* orthorhombic Nb3VCr2Co2 in Cmmm, No. 65: r2SCAN ΔHf 0.06 eV atom⁻¹
* PtPdSe3S in P-1, P-1 order with 42% unlike pairs: rev-vdW-DF2 (remark: doubtful: it relaxed to a cell whose proportions differ from the given one's by over 8%) ΔHf -0.31 eV atom⁻¹
* Ta3Ru3Ga2 in R3m: r2SCAN-L (remark: doubtful: it includes the strain energy of another functional's geometry) ΔHf -0.30 eV atom⁻¹
* monoclinic Pb2LaBiO6 in C2/m, No. 12: SevenNet-0 (machine-learned potential) ΔHf -1.65 eV atom⁻¹
* monoclinic Cu2HgPbSeTe3 in Cm, No. 8: HSE06 (remark: doubtful: it includes the strain energy of another functional's geometry) ΔHf -0.23 eV atom⁻¹
* tetragonal Sc2PdCu2 in I4/mmm, No. 139: HSE06 ΔHf -0.57 eV atom⁻¹
* cubic Sc2RuPt in Fm-3m, No. 225: PET-OMat-S (machine-learned potential) ΔHf -0.93 eV atom⁻¹
* cubic LaO2 in Fm-3m, No. 225: RPA@r2SCAN (remark: doubtful: a missing or small moment may come from starting with too little spin, or none) ΔHf -2.76 eV atom⁻¹
* Rh3Co13 in Cmm2: SevenNet-0 (machine-learned potential) ΔHf 0.00 eV atom⁻¹
* triclinic C16H22Se8 in P-1, No. 2: r2SCAN+D3(BJ) ΔHf 0.05 eV atom⁻¹
* MgGdPd4In2 in R-3m: PBEsol ΔHf -0.72 eV atom⁻¹
* HfAuZn4 in F-43m: HSE06 (remark: doubtful: it includes the strain energy of another functional's geometry) ΔHf -0.02 eV atom⁻¹
* rhombohedral CaZnSeTe in R3m, No. 160: vdW-DF3-opt1 ΔHf -0.87 eV atom⁻¹
* CsRbK2Ca4P4 in I4mm: PBEsol ΔHf -0.80 eV atom⁻¹
* rutile GeO2: SevenNet-l3i5 (machine-learned potential) ΔHf -1.61 eV atom⁻¹; vs experimental value: formation enthalpy -580.1 kJ/mol (298.15 K)
* Sr4TeSe3 in Imma: PET-MAD-S 1.6+D3(BJ) (machine-learned potential) ΔHf -2.33 eV atom⁻¹
* rhombohedral ordered GaAs0.375Sb0.625 in R3m, No. 160: r2SCAN ΔHf -0.28 eV atom⁻¹
* tetragonal CaRuFeP2 in I-4m2, No. 119: HSE06 (remark: doubtful: it includes the strain energy of another functional's geometry) ΔHf -0.68 eV atom⁻¹
* monoclinic Sr2In2O2S3 in C2/m, No. 12: PBEsol ΔHf -1.66 eV atom⁻¹
* orthorhombic IrMoO5 in Pmma, No. 51: PBEsol ΔHf -1.37 eV atom⁻¹
* tetragonal Ru2AgNiAl4 in P4mm, No. 99: WC ΔHf -0.53 eV atom⁻¹
* Y3Te2S2 in C2/m: PET-MAD-S 1.6 (machine-learned potential) ΔHf -2.03 eV atom⁻¹
* LuPd4 in I4/m: optB88-vdW (remark: doubtful: it includes the strain energy of another functional's geometry) ΔHf -0.68 eV atom⁻¹
* rhombohedral ordered In0.625Al0.375P0.5Sb0.5 in R3m, No. 160: LDA ΔHf -0.18 eV atom⁻¹